| compound | symmetry | functional | remark | result | measured |
|---|---|---|---|---|---|
| triclinic CuO₄W | - | Boltzmann equation in r2SCAN+U | without scattering by spins | r2SCAN+U Boltzmann-transport phonon thermal conductivity anisotropy factor (highest/lowest direction) at T = 300 K 3.24; lowest directional κL at 300 K (r2SCAN+U, phonon BTE) 2.87 W/m·K; isotropically averaged lattice contribution to the thermal conductivity at 300 K (DFT+U, r2SCAN functional) 6.43 W/m·K | - |
| CrO₄Sc | Cmm2, #35 | Boltzmann equation in r2SCAN+U | without scattering by spins | r2SCAN+U Boltzmann-transport phonon thermal conductivity anisotropy factor (highest/lowest direction) at T = 300 K 1.41; lowest directional κL at 300 K (r2SCAN+U, phonon BTE) 5.14 W/m·K; average lattice thermal conductivity at 300 K from the Boltzmann transport equation with r2SCAN+U 5.87 W/m·K; average κ_lat (r2SCAN+U, 300 K, grain size 20 nm) 3.74 W/m·K | - |
| LiNbO3-type MnO₃Ti | - | Boltzmann equation in r2SCAN+U | without scattering by spins | r2SCAN+U Boltzmann-transport phonon thermal conductivity anisotropy factor (highest/lowest direction) at T = 300 K 1.02; r2SCAN+U phonon thermal conductivity at 300 K in the direction of poorest heat conduction 7.40 W/m·K; average lattice thermal conductivity at 300 K from the Boltzmann transport equation with r2SCAN+U 7.50 W/m·K | - |
| Mg2VO3 | P-3m1 | Boltzmann equation in r2SCAN+U | without scattering by spins | r2SCAN+U Boltzmann-transport phonon thermal conductivity anisotropy factor (highest/lowest direction) at T = 300 K 1.36; lowest directional κL at 300 K (r2SCAN+U, phonon BTE) 24.99 W/m·K; isotropically averaged lattice contribution to the thermal conductivity at 300 K (DFT+U, r2SCAN functional) 31.06 W/m·K | - |
| orthorhombic YMnO3 | Pnma | Boltzmann equation in r2SCAN+U | without scattering by spins | r2SCAN+U Boltzmann-transport phonon thermal conductivity anisotropy factor (highest/lowest direction) at T = 300 K 1.33; lowest directional κL at 300 K (r2SCAN+U, phonon BTE) 4.97 W/m·K; average lattice thermal conductivity at 300 K from the Boltzmann transport equation with r2SCAN+U 5.82 W/m·K; average κ_lat (r2SCAN+U, 300 K, grain size 50 nm) 3.8 W/m·K | - |
| As₂Mn₂O₉Ra | C2, #5 | Boltzmann equation in r2SCAN+U | without scattering by spins | r2SCAN+U Boltzmann-transport phonon thermal conductivity anisotropy factor (highest/lowest direction) at T = 300 K 1.89; lowest directional κL at 300 K (r2SCAN+U, phonon BTE) 1.94 W/m·K; isotropically averaged lattice contribution to the thermal conductivity at 300 K (DFT+U, r2SCAN functional) 2.67 W/m·K | - |
| MnO₃Te | Pnma, #62 | Boltzmann equation in r2SCAN+U | without scattering by spins | r2SCAN+U Boltzmann-transport phonon thermal conductivity anisotropy factor (highest/lowest direction) at T = 300 K 1.35; lowest directional κL at 300 K (r2SCAN+U, phonon BTE) 2.06 W/m·K; isotropically averaged lattice contribution to the thermal conductivity at 300 K (DFT+U, r2SCAN functional) 2.37 W/m·K | - |
| La2MnTiO6 | P21/c | Boltzmann equation in r2SCAN+U | without scattering by spins | r2SCAN+U Boltzmann-transport phonon thermal conductivity anisotropy factor (highest/lowest direction) at T = 300 K 1.37; lowest directional κL at 300 K (r2SCAN+U, phonon BTE) 2.82 W/m·K; average lattice thermal conductivity at 300 K from the Boltzmann transport equation with r2SCAN+U 3.43 W/m·K; average κ_lat (r2SCAN+U, 300 K, grain size 20 nm) 1.65 W/m·K | - |
| CrF₆Mg | R3̄, #148 | Boltzmann equation in r2SCAN+U | without scattering by spins | r2SCAN+U Boltzmann-transport phonon thermal conductivity anisotropy factor (highest/lowest direction) at T = 300 K 1.36; lowest directional κL at 300 K (r2SCAN+U, phonon BTE) 5.84 W/m·K; isotropically averaged lattice contribution to the thermal conductivity at 300 K (DFT+U, r2SCAN functional) 6.53 W/m·K | - |
| CrIn₃O₆ | R3̄, #148 | Boltzmann equation in r2SCAN+U | without scattering by spins | r2SCAN+U Boltzmann-transport phonon thermal conductivity anisotropy factor (highest/lowest direction) at T = 300 K 1.18; lowest directional κL at 300 K (r2SCAN+U, phonon BTE) 12.36 W/m·K; isotropically averaged lattice contribution to the thermal conductivity at 300 K (DFT+U, r2SCAN functional) 13.86 W/m·K | - |
| CoFeO₅P | Pnma, #62 | Boltzmann equation in r2SCAN+U | without scattering by spins | r2SCAN+U Boltzmann-transport phonon thermal conductivity anisotropy factor (highest/lowest direction) at T = 300 K 1.80; lowest directional κL at 300 K (r2SCAN+U, phonon BTE) 2.80 W/m·K; isotropically averaged lattice contribution to the thermal conductivity at 300 K (DFT+U, r2SCAN functional) 3.60 W/m·K | - |
| wolframite NiO₄W | - | Boltzmann equation in r2SCAN+U | without scattering by spins | r2SCAN+U Boltzmann-transport phonon thermal conductivity anisotropy factor (highest/lowest direction) at T = 300 K 1.79; lowest directional κL at 300 K (r2SCAN+U, phonon BTE) 6.89 W/m·K; average lattice thermal conductivity at 300 K from the Boltzmann transport equation with r2SCAN+U 9.22 W/m·K; average κ_lat (r2SCAN+U, 300 K, grain size 20 nm) 3.77 W/m·K | - |
| clinopyroxene CaGe₂NiO₆ | - | Boltzmann equation in r2SCAN+U | without scattering by spins | r2SCAN+U Boltzmann-transport phonon thermal conductivity anisotropy factor (highest/lowest direction) at T = 300 K 1.60; lowest directional κL at 300 K (r2SCAN+U, phonon BTE) 4.61 W/m·K; isotropically averaged lattice contribution to the thermal conductivity at 300 K (DFT+U, r2SCAN functional) 5.77 W/m·K | - |
| AlCrO₄Zn | Imma, #74 | Boltzmann equation in r2SCAN+U | without scattering by spins | r2SCAN+U Boltzmann-transport phonon thermal conductivity anisotropy factor (highest/lowest direction) at T = 300 K 1.12; lowest directional κL at 300 K (r2SCAN+U, phonon BTE) 31.29 W/m·K; isotropically averaged lattice contribution to the thermal conductivity at 300 K (DFT+U, r2SCAN functional) 33.73 W/m·K | - |
| MgMo₂O₅ | Cmcm, #63 | Boltzmann equation in r2SCAN+U | without scattering by spins | r2SCAN+U Boltzmann-transport phonon thermal conductivity anisotropy factor (highest/lowest direction) at T = 300 K 1.27; lowest directional κL at 300 K (r2SCAN+U, phonon BTE) 6.06 W/m·K; average lattice thermal conductivity at 300 K from the Boltzmann transport equation with r2SCAN+U 6.84 W/m·K | - |
| pseudobrookite-type CoO₅Ti₂ | - | Boltzmann equation in r2SCAN+U | without scattering by spins | r2SCAN+U Boltzmann-transport phonon thermal conductivity anisotropy factor (highest/lowest direction) at T = 300 K 1.12; lowest directional κL at 300 K (r2SCAN+U, phonon BTE) 8.32 W/m·K; average lattice thermal conductivity at 300 K from the Boltzmann transport equation with r2SCAN+U 8.76 W/m·K; average κ_lat (r2SCAN+U, 300 K, grain size 50 nm) 4.5 W/m·K | thermal conductivity = 3.045 W/(m K) (polycrystal, 295 K, transient plane source) |
| Cu5O2(AsO4)2 | P-1 | Boltzmann equation in r2SCAN+U | without scattering by spins | r2SCAN+U Boltzmann-transport phonon thermal conductivity anisotropy factor (highest/lowest direction) at T = 300 K 2.85; lowest directional κL at 300 K (r2SCAN+U, phonon BTE) 1.52 W/m·K; average lattice thermal conductivity at 300 K from the Boltzmann transport equation with r2SCAN+U 2.91 W/m·K; average κ_lat (r2SCAN+U, 300 K, grain size 20 nm) 1.65 W/m·K | - |
| Ga2VO4 | Imma | Boltzmann equation in r2SCAN+U | without scattering by electrons or spins | r2SCAN+U Boltzmann-transport phonon thermal conductivity anisotropy factor (highest/lowest direction) at T = 300 K 1.12; r2SCAN+U phonon thermal conductivity at 300 K in the direction of poorest heat conduction 22.9 W/m·K; average lattice thermal conductivity at 300 K from the Boltzmann transport equation with r2SCAN+U 23.83 W/m·K | - |
| sarcopside-type Ni₃O₈P₂ | - | Boltzmann equation in r2SCAN+U | without scattering by spins | r2SCAN+U Boltzmann-transport phonon thermal conductivity anisotropy factor (highest/lowest direction) at T = 300 K 1.67; lowest directional κL at 300 K (r2SCAN+U, phonon BTE) 6.15 W/m·K; average lattice thermal conductivity at 300 K from the Boltzmann transport equation with r2SCAN+U 8.47 W/m·K | - |
| O₃RbU | Pm3̄m, #221 | Boltzmann equation in r2SCAN+U | without scattering by spins | r2SCAN+U Boltzmann-transport phonon thermal conductivity anisotropy factor (highest/lowest direction) at T = 300 K 1.00; lowest directional κL at 300 K (r2SCAN+U, phonon BTE) 8.59 W/m·K; isotropically averaged lattice contribution to the thermal conductivity at 300 K (DFT+U, r2SCAN functional) 8.59 W/m·K | - |
| alpha-Ni₂O₄Si | - | Boltzmann equation in r2SCAN+U | without scattering by spins | r2SCAN+U Boltzmann-transport phonon thermal conductivity anisotropy factor (highest/lowest direction) at T = 300 K 1.79; lowest directional κL at 300 K (r2SCAN+U, phonon BTE) 8.70 W/m·K; average lattice thermal conductivity at 300 K from the Boltzmann transport equation with r2SCAN+U 12.43 W/m·K | - |
| B₄Cr₃LaO₁₂ | R32, #155 | Boltzmann equation in r2SCAN+U | without scattering by spins | r2SCAN+U Boltzmann-transport phonon thermal conductivity anisotropy factor (highest/lowest direction) at T = 300 K 1.10; lowest directional κL at 300 K (r2SCAN+U, phonon BTE) 8.18 W/m·K; isotropically averaged lattice contribution to the thermal conductivity at 300 K (DFT+U, r2SCAN functional) 8.70 W/m·K | - |
| B₂Fe₂O₅ | P1̄, #2 | Boltzmann equation in r2SCAN+U | without scattering by spins | r2SCAN+U Boltzmann-transport phonon thermal conductivity anisotropy factor (highest/lowest direction) at T = 300 K 1.46; lowest directional κL at 300 K (r2SCAN+U, phonon BTE) 3.13 W/m·K; isotropically averaged lattice contribution to the thermal conductivity at 300 K (DFT+U, r2SCAN functional) 3.78 W/m·K | - |
| HfVO4 | C2/m | Boltzmann equation in r2SCAN+U | without scattering by spins | r2SCAN+U Boltzmann-transport phonon thermal conductivity anisotropy factor (highest/lowest direction) at T = 300 K 1.75; lowest directional κL at 300 K (r2SCAN+U, phonon BTE) 5.59 W/m·K; average lattice thermal conductivity at 300 K from the Boltzmann transport equation with r2SCAN+U 7.46 W/m·K; average κ_lat (r2SCAN+U, 300 K, grain size 20 nm) 2.98 W/m·K | - |